First-principles data

With r²SCAN, we obtain for In4STe5 (space group C2/m, monoclinic) (remark: doubtful: this method may have relaxed the cell to another structure than the given one) a V/N of 31.4 Å^3/atom.

With r²SCAN, we obtain for AgCu2S2O10 (space group C2/m, monoclinic) (ε_[010] = -2%, uniaxial) a longest S–neighbour distance in the first coordination sphere of 1.496 Å and a mean ε_trans of 0.440 %.

With MS0, we obtain for NbCd3 (space group Pm-3m, cubic) a density of electronic states g(E) within roughly 0.2 eV on either side of the Fermi level of 0.406 states/eV per atom and an avg. Fermi velocity vF of 4.974 10⁵ m/s.

Calculations on Sr3Ag2Zn2P4 (space group P-3m1, trigonal) (+1.2% isotropic strain within the (10-10) plane) with PET-OMat-S (machine-learned potential) yield an E(ε) − E(0) of 2.353 meV atom⁻¹ and an average in-plane stress (tensile positive) of 1.340 GPa.

With r²SCAN, we obtain for Zr2PdMn3Al2 (space group P3m1, trigonal) (+0.8% isotropic strain within the (10-10) plane) (remark: doubtful) an E(ε) − E(0) of 1.315 meV atom⁻¹ and an average in-plane stress (tensile positive) of 1.548 GPa.

With PBEsol, we obtain for Fe7Pt (space group Cmmm) (-2% biaxial strain in the (010) plane) (remark: doubtful) an E(ε) − E(0) of 13.40 meV atom⁻¹.

Calculations on HfSn4Se10 (space group P-3m1, trigonal) ((0001) plane strained biaxially by +1%, remaining dimensions unchanged) with HSE06@PBE yield a theoretical E_gap of 1.22 eV.

With PBEsol+DMFT, we obtain for La2Fe2O3S2 (space group I4/mmm, tetragonal) (ε_[110] = -1.2%, uniaxial) a maximum PM-phase persistent d-shell moment of 3.784 μ_B and a max. instantaneous d moment of 3.816 μ_B.

In the lab, GeSe2 (P21/c) at ambient pressure shows a band gap of 2.5 eV (crystalline). Calculations on germanium(IV) selenide (GeSe2) (space group I-42d, tetragonal) (under 8 GPa) with LDA yield a theoretical Eg (direct) of 0.535 eV.

Calculations on C10H14O4Pt (space group P-1, triclinic) (under 4 GPa) with r²SCAN+D3(BJ) yield a lowest q = 0 optical phonon frequency ν_opt (minus sign if imaginary) of 58.15 1/cm.

Calculations on Cd4TaNbO9 (space group P3c1, trigonal) with PET-OMat-S (machine-learned potential) yield a lowest q = 0 optical phonon frequency ν_opt (minus sign if imaginary) of 42.57 1/cm.

Calculations on Ni3Mn3Ga2 (space group Pmmm) with MACE-MPA-0 (machine-learned potential) (remark: not the ground state; doubtful: it relaxed to a cell whose proportions differ from the given one's by over 8%; without LO-TO splitting) yield a highest-frequency Γ mode without LO–TO splitting of 264 1/cm.

Calculations on CsKTeSe (space group P3m1, trigonal) (ε_[11-20] = +2.4%, uniaxial) with HSE06 yield an a of 5.578 Å, a unit cell dimension c of 6.668 Å, a volumetric mass density of 3.443 g cm⁻³, a mean nearest-neighbour distance of 3.082 Å, a minimum first-shell coordination distance d_min of Te of 2.588 Å and a longest Te–neighbour distance in the first coordination sphere of 2.588 Å.

Calculations on CuAu3Ag2In4Sn2 (space group Pmm2, orthorhombic) with HISS (remark: doubtful: the k-mesh, or the interpolation on it, may be too coarse) yield a density of electronic states g(E) within roughly 0.4 eV on either side of the Fermi level of 0.359 states/eV per atom.

With PBEsol, we obtain for ScNiAl2 (space group Cmcm) (+2.4% uniaxial strain along [100]) a density of electronic states g(E) within roughly 0.2 eV on either side of the Fermi level of 0.469 states/eV per atom, an E(ε) − E(0) of 3.826 meV atom⁻¹ and an applied uniaxial stress (σ > 0 for tension) of 3.311 GPa.

With MACE-MPA-0 (machine-learned potential), we obtain for Nb5Co2 (space group I4/mmm, tetragonal) a V/N of 16.0 Å^3/atom.

With PET-OMat-S (machine-learned potential), we obtain for Sc2CuC2 (space group C2/m) (-3% uniaxial strain along [001], other dimensions held) (remark: doubtful: it relaxed to a cell whose proportions differ from the given one's by over 8%) an E(ε) − E(0) of 5.421 meV atom⁻¹ and an applied uniaxial stress (σ > 0 for tension) of -4.460 GPa.

With r²SCAN, we obtain for Cu2CdSnS3Se (space group Cm) (Cm order with 50% unlike pairs) a density of electronic states g(E) within roughly 0.4 eV on either side of the Fermi level of 0.238 states/eV per atom and a configurational energy relative to the ordered Cm structure containing 67% unlike pairs of 80.65 meV atom⁻¹.

Calculations on Bi2Sb4SeTe8 (space group P3m1, trigonal) ([1-100]–[11-20] shear strain: +4.5%) with HSE06+D3 yield a theoretical E_gap of 0.40 eV.

With MACE-MPA-0 (machine-learned potential), we obtain for LaFe2Ge (space group P63/mmc, hexagonal) a heat of formation of -0.26 eV per atom.

When C2H6Zn (P21/c) at ambient pressure is measured, the volume is 10.61 Å³/atom (150 K, diffraction). Calculations on C2H6Zn (space group P21/c, monoclinic) (under 1 GPa) with HSE06+D3 yield a V/N of 9.0 Å^3/atom.

With HSE06, we obtain for CuAl3P2Se2 (space group P-4m2, tetragonal) a bulk modulus of 78 GPa.

Calculations on VNb2Cr2N5 (space group Imm2) with MACE-MPA-0 (machine-learned potential) (remark: without LO-TO splitting) yield a highest-frequency Γ mode without LO–TO splitting of 507 1/cm.

With r²SCAN+rVV10, we obtain for Sc2CuGeO5 (space group P3m1, trigonal) a density of electronic states g(E) within roughly 0.2 eV on either side of the Fermi level of 0.264 states/eV per atom, a spin polarization P close to the Fermi level of -53.75 % and a highest spin moment of any atom of 0.401 μ_B.